compound  symmetry  system  method  volume [Å³/atom]  lab value
PbInTe  R3̄m, No. 166  -  rev-vdW-DF2  38.3  -
AlTaO4  P-4m2  -  PBE  10.1  AlTaO4 (C2/m): volume = 11.73 Å³/atom (diffraction)
TiHfBa₂O₆  Pmm2, No. 25  -  LDA  13.3  -
FePbGeTaO₆  F4̄3m, No. 216  -  PBE  12.8  -
antifluorite sodium monoxide  -  +1.2% [111] uniaxial strain  PET-OMat-S+D3(BJ) (machine-learned potential)  13.9  unstrained Na2O (Fm-3m): volume = 14.25 Å³/atom (diffraction)
Mg₄GeSiO₈  F4̄3m, No. 216  -  rigid-ion Morse (force field)  10.0  -
MnCuRbN₂  P4̄m2, No. 115  -  PBE  16.7  -
NiCuTe₂  R3̄m, No. 166  -  PBEsol  18.8  -
HgPbSSe  Pmm2  -  PBEsol  31.6  -
PSe  P3̄m1, No. 164  -  PET-OMat-S+D3(BJ) (machine-learned potential)  19.5  -
Ga₂SeS  P6₃mc, No. 186  biaxial ε∥ = -1.5%, (0001) plane  r2SCAN+D4  22.6  -
sodium monosulfide  P6₃/mmc, No. 194  -  PET-OMAD-S (machine-learned potential)  20.0  Na2S (Fm-3m): volume = 23.39 Å³/atom (diffraction)
Ga3AlO6  Cm  -0.8% biaxial strain in the (001) plane  GFN1-xTB (tight binding)  11.0  -
SnZrPb₂O₆  Pmm2, No. 25  -1.5% [100] uniaxial strain  SevenNet-0 (machine-learned potential)  14.6  -
Ir₂CoHfSi₄  Pm, No. 6  biaxial ε∥ = +1.5%, (001) plane  PET-MAD-S 1.6 (machine-learned potential)  14.5  -
B2 RuHf  -  -  PBE  17.0  volume = 16.77 Å³/atom (diffraction)